{"compound": "triclinic AlZnAgTe3", "space_group": "P1, #1", "method": "DFT-LDA", "cell volume per atom [Å³/atom]": 28.7}
{"compound": "ScTiFe4", "space_group": "F-43m", "method": "DFT (PBEsol)", "remark": "doubtful", "cell volume per atom [Å³/atom]": 12.8}
{"compound": "tetragonal SnCdNaCsS4", "space_group": "I-4, #82", "method": "DFT (PBEsol)", "cell volume per atom [Å³/atom]": 28.1}
{"compound": "monoclinic Au2InSb", "space_group": "Pm, #6", "system": "+0.75% uniaxial strain along [010]", "method": "rev-vdW-DF2", "cell volume per atom [Å³/atom]": 22.6}
{"compound": "Ga2Te5", "space_group": "C2/m", "method": "HSE06+D3(BJ)", "cell volume per atom [Å³/atom]": 29.3}
{"compound": "trigonal Hg4SiGe3Te4", "space_group": "P3m1, #156", "system": "-2.25% biaxial strain in the (0001) plane", "method": "DFT (PBEsol)", "cell volume per atom [Å³/atom]": 24.9}
{"compound": "K2HfH6", "space_group": "P-62m", "method": "rSCAN", "cell volume per atom [Å³/atom]": 12.3}
{"compound": "rhombohedral V2Ta5", "space_group": "R-3m, #166", "method": "hybrid DFT (HSE06)", "cell volume per atom [Å³/atom]": 16.7}
{"compound": "cubic AuHf3", "space_group": "Pm-3n, #223", "method": "rMS-RPBEl", "cell volume per atom [Å³/atom]": 19.9}
{"compound": "Sn5Ge4Si", "space_group": "Imm2", "system": "at 6 GPa", "method": "BLYP", "cell volume per atom [Å³/atom]": 28.2}
{"compound": "triclinic Sc5GdTeO12", "space_group": "P1, #1", "method": "hybrid DFT (HSE06)", "cell volume per atom [Å³/atom]": 11.8}
{"compound": "tetragonal AgMoHf2", "space_group": "P4/mmm, #123", "method": "rev-vdW-DF2", "cell volume per atom [Å³/atom]": 18.7}
{"compound": "cubic CoCa4", "space_group": "Pm-3m, #221", "method": "r2SCAN+rVV10", "cell volume per atom [Å³/atom]": 33.5}
{"compound": "VGaF6", "space_group": "R-3", "system": "+0.75% biaxial strain in the (0001) plane", "method": "TM", "cell volume per atom [Å³/atom]": 11.7}
{"compound": "tetragonal AlGa2P2N", "space_group": "I-4m2, #119", "method": "DFT (PBEsol)", "cell volume per atom [Å³/atom]": 16.9}
{"compound": "Si5C", "space_group": "P3m1", "system": "-1.6% biaxial strain in the (0001) plane", "method": "DFT (r2SCAN)", "cell volume per atom [Å³/atom]": 16.4}
{"compound": "orthorhombic MgK2H3F", "space_group": "Immm, #71", "system": "+2% biaxial strain in the (001) plane", "method": "DFT-LDA", "cell volume per atom [Å³/atom]": 14.8}
{"compound": "CaTeF6", "space_group": "Fm-3m", "method": "DFT (r2SCAN)", "cell volume per atom [Å³/atom]": 20.3}
{"compound": "tetragonal Zn2AuZr3", "space_group": "P4/mmm, #123", "method": "DFT-LDA", "cell volume per atom [Å³/atom]": 17.7}
{"compound": "tetragonal Sn5Se4Te", "space_group": "I4/mmm, #139", "method": "DFT (r2SCAN)", "cell volume per atom [Å³/atom]": 28.3}
{"compound": "33R-carborundum", "system": "-0.5% biaxial strain in the (11-20) plane", "observed": "unstrained SiC (P3m1): volume = 10.34 Å³/atom (diffraction)", "method": "PET-OMat-S (machine-learned potential)", "cell volume per atom [Å³/atom]": 10.4}
{"compound": "monoclinic LuAc3O6", "space_group": "Cm, #8", "method": "hybrid DFT (HSE06)", "cell volume per atom [Å³/atom]": 17.4}
{"compound": "tetragonal Pt6MoMg", "space_group": "P4/mmm, #123", "method": "PET-OMAD-S (machine-learned potential)", "cell volume per atom [Å³/atom]": 15.0}
{"compound": "monoclinic Na2LiSbSeS3", "space_group": "Cm, #8", "method": "r2SCAN+SOC", "cell volume per atom [Å³/atom]": 23.8}